DFT results

[MS-B86bl] MnCo2Ga3 (No. 123): net magnetic moment = 0.4 μB per atom
[HSE06] La3Cu2Cd4 (C2/m): formation energy = -0.3 eV per atom
[PBEsol] Cs2PdF3Br (Amm2): volume = 26 Å³ per atom
[GFN1-xTB (tight binding)] GeSi5 (No. 156), +2.4% [11-20] uniaxial strain: volume = 23 Å³ per atom
[PET-MAD-S 1.6+D3(BJ) (machine-learned potential)] SeO3 (No. 182): volume = 9 Å³ per atom [measured: SeO3 (P-421c): volume 15.32 Å³/atom (diffraction)]
[LDA] Sc2VAsO8 (No. 82), -1% [001] uniaxial strain (remark: doubtful): hole mass (harmonic mean over directions) = 2.510 m_e
[r²SCANh] YLuCl2Br4 (No. 5): computed smallest direct gap = 5.369 eV
[PBEsol+SOC] rock-salt YSe (Fm-3m), -1.6% uniaxial strain along [001]: density of states within about 0.2 eV of the Fermi level = 0.504 states/eV per atom, mean Fermi velocity = 8.228 10⁵ m/s
[r2SCAN] SrCaIr3Rh (R-3m): volume = 18 Å³ per atom
[SevenNet-0 (machine-learned potential)] BaHTeI (P63mc): formation energy = -1.1 eV per atom
[PBE0] Cs2Sr2PAs (No. 99), biaxial ε∥ = -2.25%, (001) plane: computed smallest direct gap = 2.625 eV
[LDA] Mn2CoSi (No. 139): volume = 10 Å³ per atom
[PBEsol] Zr2Ti2Fe2As3 (No. 38): density of states within about 0.4 eV of the Fermi level = 0.882 states/eV per atom
[r²SCAN-L] TaAg5Zn4 (P4/mmm): computed band gap = 0.0 eV
[BEEF-vdW] MnFe7 (No. 139), applied [100]–[001] shear of +5.4%: net magnetic moment = 2.0 μB per atom
[MACE-MPA-0 (machine-learned potential)] SnPb4Se5 (No. 166): volume = 30 Å³ per atom